First-principles data

Experimentally, ZrCu2In (Fm-3m) has a volume of 16.15 Å³/atom (diffraction). At the LDA level, Heusler ZrCu$_{2}$In shows a volume per atom of 15.4 A^3/atom. At the PBEsol level, TaCuNiAl [P4mm] shows a volume per atom of 13.2 A^3/atom. In the lab, Cs2O (R-3m) at ambient pressure shows a volume of 33.10 Å³/atom (diffraction). At the LDA level, anti-CdCl2-type Cs$_{2}$O [R$\bar{3}$m, no. 166] (at 3 GPa) shows a volume per atom of 26.3 A^3/atom. When BaTe (Fm-3m) is measured, the volume is 42.62 Å³/atom (diffraction). At the SCAN level, rock salt BaTe shows a volume per atom of 43.8 A^3/atom. Experiment gives GeTe (Fm-3m) a volume of 26.81 Å³/atom (diffraction). According to PBEsol, rhombohedral GeTe has a volume per atom of 26.1 A^3/atom. At the PBEsol+D3(BJ) level, In2 S1 Se1 [R3m, no. 160] shows a volume per atom of 25.8 A^3/atom. In experiments on AlNi (Pm-3m), the volume is 11.96 Å³/atom (diffraction). According to PET-OMAD-S (machine-learned potential), CsCl-type AlNi has a volume per atom of 11.7 A^3/atom. In experiments on unstrained V (Im-3m), the volume is 13.72 Å³/atom (diffraction). According to PBE, V [Im$\bar{3}$m, no. 229] (-0.5% biaxial strain in the (001) plane) has a volume per atom of 13.4 A^3/atom.